Simulation summary

At the HSE06 level, MgInAlTe4 (#82) (ε_[100] = +2%, uniaxial) shows a calculated smallest direct gap of 2.383 eV.
According to r²SCAN0+SOC, Pb2MgS3 (#164) has a calculated smallest direct gap of 1.770 eV.
According to DD-PBE0+SOC, HgZn3S2Se2 (#6) (ε_[100] = +3%, uniaxial) has a calculated smallest direct gap of 1.591 eV.
According to HSE06, Cs2TaNbO6 (Imm2) has a calculated smallest direct gap of 5.631 eV and a hole mass (harmonic mean over directions) of 3.439 m_e.
According to LDA (VWN), orthorhombic GeS (Pnma) has a calculated smallest direct gap of 1.023 eV. Measurements on it find a smallest direct gap of 1.59 eV (single crystal, 295 K, photoreflectance).
According to DD-PBE0, silver orthophosphate (#164) (ε_[11-20] = +1%, uniaxial) has a calculated smallest direct gap of 3.070 eV.
According to GW (G0W0@r²SCAN), MgZn2Se3 (#186) has a calculated smallest direct gap of 2.993 eV.
According to BEEF-vdW, NaMgSb (#216) has a calculated smallest direct gap of 1.043 eV.
According to DD-r²SCANH, Li2InGaS4 (#82) has a calculated smallest direct gap of 4.458 eV.
According to PBEsol, Cd2Zn4Se3Te3 (#156) (remark: doubtful: the gap is so narrow that the bands may be crossed or inverted) has a calculated smallest direct gap of 0.046 eV.
According to r²SCAN+D3(BJ), W3MoS3Se5 (P3m1) (-1% biaxial strain in the (0001) plane) has a calculated smallest direct gap of 1.098 eV.
According to HSE06, MgZnSe2 (P3m1) (at 4.5 GPa) has a calculated smallest direct gap of 3.042 eV.
According to DD-PBE0, chalcopyrite copper gallium telluride (+3% uniaxial deformation along [110], cell otherwise fixed) has a calculated smallest direct gap of 0.724 eV. When unstrained CuGaTe2 (chalcopyrite, I-42d) is measured, the band gap is 1.18 eV.
According to BLYP, In3AlP3Sb (#8) (remark: doubtful: the gap is so narrow that the bands may be crossed or inverted) has a calculated smallest direct gap of 0.021 eV.
At the DSH level, Na2MgZrTe4 (P2/m) shows a calculated smallest direct gap of 0.908 eV.
At the DD-RSH-CAM level, Y2VBiO8 (I-4m2) shows a calculated smallest direct gap of 4.807 eV.
According to HSE06, CaY2SnO6 (#146) has a calculated smallest direct gap of 5.520 eV.
At the HSE06 level, NaZnAs (P63mc) shows a calculated smallest direct gap of 1.030 eV.
At the PBEsol level, CsLiCdS2 (#119) shows a calculated smallest direct gap of 2.121 eV.
According to evGW0@r²SCAN, CaZnP (#12) (ε_[010] = +2%, uniaxial) has a calculated smallest direct gap of 1.476 eV.
At the HSE06 level, Hg3Be2Se5 (R3m) shows a calculated smallest direct gap of 0.522 eV.
At the evGW@r²SCAN level, chalcopyrite zinc tin arsenide ((001) biaxial strain, ε = +0.5%) shows a calculated smallest direct gap of 0.609 eV. Measurements on unstrained ZnSnAs2 (I-42d) find a band gap of 0.7 eV.
At the HSEsol level, KBeP (P-6m2) shows a calculated smallest direct gap of 1.982 eV.
According to HSE06, Ga3AlPAs3 (R3m) (+1.2% biaxial strain in the (11-20) plane) has a calculated smallest direct gap of 1.607 eV, an energy relative to the unstrained cell of 3.332 meV/atom and a mean in-plane stress, positive in tension of 1.965 GPa.